First-principles data

## Li2S3Sn (space group C2/c)
a fit to the RPA's screening (on r2SCAN's bands) results
range-separation parameter: 1.28 Å⁻¹

## MoTe2–MoSe2 alloy (10% MoSe2) doped with Nb to 10^20.2 cm⁻³, grown at 800 °C, anion share 0.6 and a hydrogen partial pressure of 10^−0.5 bar, with a post-growth anneal at 650 °C
HSE06 defect energies with mass action results
log₁₀ of the valence-band hole concentration in cm⁻³: 19.66
log₁₀ of the solubility C_sol in cm⁻³: 21.06
chemical-potential supersaturation: -0.420 eV

## In4PAs3/AlIn3As4 (ε = +0.5%, cation-first stacking, Ge–Ge pairs)
PBEsol results
magnitude of the barrier-layer strain ε_b: 0.345 %

## tetragonal strontium titanium oxide
evGW0 results
calculated VBM–CBM gap: 4.03 eV
measured: band gap 3.22 eV (perovskite, single crystal, 8 K, photoluminescence)

## PdS6Ta2 (space group C2/m)
r2SCAN+rVV10 results
atomic volume: 19.5 Å^3/atom
measured: volume 19.25 Å³/atom (diffraction)

## As2Cu2Th (space group Pnma), (100) surface plane
r2SCAN+rVV10 results
surface energy σ: 1.34 J m⁻²

## Li2HfO3 (space group C2/c)
HSE06 results
calculated E_g^dir: 6.10 eV

## CuGeS2 (space group C2/m)
r2SCAN results
atomic volume: 20.6 Å^3/atom

## F5Pb2Rb (space group Cccm)
r2SCAN results
calculated E_g^dir: 3.26 eV

## ZnSe with 33% ZnTe, doped with 10^17 cm⁻³ As, grown at 800 °C with anion share 0.5
VASP (PBEsol with hybrid band edges) results
remark: in holes, at the solubility limit
log10 of the maximum achievable doping in cm⁻³: 15.05

## K7LiSc8Cl16F16 (space group C2)
r2SCAN results
shear elastic modulus: 18 GPa
Young's modulus E: 43 GPa

## EuIrP (space group P213)
r2SCAN results
calculated VBM–CBM gap: 0.00 eV

## Cl8IrPt (space group C2/m)
r2SCAN+rVV10 results
magnetic moment: 0.00 μB per atom

## δ-dinickel silicide, compare: mixture
PBEsol results
V_PBEsol: 10.61 Å^3/atom
E_f (PBEsol): -0.625 eV per atom
measured: volume 10.92 Å³/atom (diffraction), formation enthalpy -141 kJ/mol (thermochemical value of Oelsen and Samson-Himmelstjerna)

## Ca2H2S3 (space group P-3m1)
r2SCAN results
formation energy: -1.43 eV per atom

## YAlO3 (space group Cmcm)
r2SCAN results
mass per unit volume: 5.35 g/cm³
cohesive energy of the solid: 6.76 eV per atom
measured: YAlO3 (Pnma): density 5.37 g/cm³ (298 K, Ce-activated)

## F8PbTh (space group P-4)
HSE06 results
calculated E_g^dir: 5.03 eV

## BaSi5Yb3 (space group Cmcm)
r2SCAN+rVV10 results
magnetic moment: 0.00 μB per atom

## HfN4TiZn2 (space group Pm)
HSE06+D3 results
magnetic moment: 0.00 μB per atom

## Al2O3: α-Al2O3 with 1 C and 1 H added, and 1 Al and 2 O removed, in charge state +2, structure be61da
Our DFT code (PBEsol) results
energy change from the start: -1.40 eV

## Bi2Ca3O12Pb2 (space group P1)
HSE06 results
calculated VBM–CBM gap: 1.61 eV

## high-k/metal gate stack of HfN, 1.8 nm HfO2 and 0.7 nm interfacial SiO2 with 1 Zr at the cap plane, 3 atom(s) missing from the O plane and 4 missing from the contact plane
Tsu-Esaki tunnelling with the PBEsol/HSE06 barrier and PBEsol band mass results
decimal logarithm of the gate-oxide leakage current density: -1.54 A/cm²

## GaAs with 20% GaP, doped with 10^18.8 cm⁻³ Be, grown at 1000 °C with anion share 0.65
VASP (PBEsol) results
log₁₀ of the valence-band hole concentration in cm⁻³: 18.80
chemical-potential supersaturation: -0.945 eV

## lead(II) chromate (space group I41/a), (001) surface plane
r2SCAN+rVV10 results
depth of the valence band maximum below the vacuum level in semilocal DFT: 7.20 eV
electron affinity at the semilocal level: 5.42 eV